Computed values

In experiments on IrSb3 (Im-3), the longitudinal speed of sound is 4675 m/s (skutterudite, 298 K, ultrasonic), the transverse speed of sound is 2717 m/s, or 2.717 km/s (skutterudite, 298 K, ultrasonic) and the Debye temperature is 303 K (skutterudite). With r2SCAN+D3, we obtain for IrSb3 (Im-3) a longitudinal speed of sound of 4.72 km/s, a transverse speed of sound of 2.76 km/s and a Debye temperature of 310 K. When CsOs2O6 (Fd-3m) is measured, the Debye temperature is 232 K (β-pyrochlore). With AM05, we obtain for cubic cesium osmium oxide (CsOs2O6) (Fd-3m) a longitudinal speed of sound of 5.83 km/s, a transverse speed of sound of 3.40 km/s and a Debye temperature of 460 K. As measured, PtHg2 (P4/mmm) has a Debye temperature of 167 K (tetragonal, 199Hg Mössbauer recoil-free fraction). Calculations on tetragonal PtHg2 intermetallic (P4/mmm) with r²SCAN yield a longitudinal speed of sound of 3.06 km/s, a transverse speed of sound of 1.40 km/s and a Debye temperature of 163 K. As measured, SiC (F-43m) has a longitudinal speed of sound of 11.2 km/s (cubic) and a Debye temperature of 1200 K (3C). As measured, SiC (phase not stated) has a transverse speed of sound of 7.49 km/s. Calculations on 3C-SiC (F-43m) with BEEF-vdW yield a longitudinal speed of sound of 12.1 km/s, a transverse speed of sound of 7.74 km/s and a Debye temperature of 1148 K. In experiments on Si3N4 (Fd-3m), the longitudinal speed of sound is 12.55 km/s (cubic spinel (gamma), ceramic, Brillouin scattering) and the transverse speed of sound is 7.84 km/s (cubic spinel (gamma), ceramic, Brillouin scattering). In experiments on Si3N4 (phase not stated), the Debye temperature is 1150 K. With DFT-LDA, we obtain for gamma-Si3N4 (Fd-3m) a longitudinal speed of sound of 12.8 km/s, a transverse speed of sound of 8.04 km/s and a Debye temperature of 1299 K. Experimentally, Zr5Si3 (P63/mcm) has a Debye temperature of 434 K (calorimetric, low-temperature specific heat). Calculations on Mn5Si3-type Zr5Si3 (P63/mcm) with optB88-vdW yield a longitudinal speed of sound of 6.36 km/s, a transverse speed of sound of 3.70 km/s and a Debye temperature of 455 K. Measurements on Bi (R-3m) find a longitudinal speed of sound of 2.18 km/s (bulk (plate) velocity), a transverse speed of sound of 1140 m/s (α-As type) and a Debye temperature of 116 K (bulk value, not surface). Calculations on rhombohedral Bi with r²SCAN yield a longitudinal speed of sound of 2.27 km/s, a transverse speed of sound of 1.24 km/s and a Debye temperature of 116 K. In experiments on KCl (Fm-3m), the longitudinal speed of sound is 3.947 km/s (rock salt, single crystal, 298 K, Hill average of single-crystal elastic constants, ultrasonic pulse), the transverse speed of sound is 2.196 km/s (rock salt, single crystal, 298 K, Hill average of single-crystal elastic constants, ultrasonic pulse) and the Debye temperature is 231 K (calorimetric, from low-temperature T^3 dependence). Calculations on potassium chloride (KCl) with r²SCAN yield a longitudinal speed of sound of 4.09 km/s, a transverse speed of sound of 2.29 km/s and a Debye temperature of 233 K. Calculations on orthorhombic barium bismuth iron sulfide (Ba2BiFeS5) (Pnma) with RPBE yield a longitudinal speed of sound of 3.14 km/s, a transverse speed of sound of 1.83 km/s and a Debye temperature of 195 K. Calculations on rutile CrO2 (P42/mnm) with vdW-DF3-opt2 yield a longitudinal speed of sound of 9.03 km/s, a transverse speed of sound of 4.84 km/s and a Debye temperature of 746 K. Calculations on GdRh2Si2 (I4/mmm) with BLYP yield a longitudinal speed of sound of 5.29 km/s, a transverse speed of sound of 3.02 km/s and a Debye temperature of 384 K. Experimentally, LuNiC2 (monoclinic CDW superstructure, Cm) has a Debye temperature of 500 K (single crystal, calorimetric, low temperature specific heat). Calculations on orthorhombic lutetium nickel carbide (LuNiC2) (Amm2) with GGA-PBEsol yield a longitudinal speed of sound of 5.87 km/s, a transverse speed of sound of 3.40 km/s and a Debye temperature of 497 K.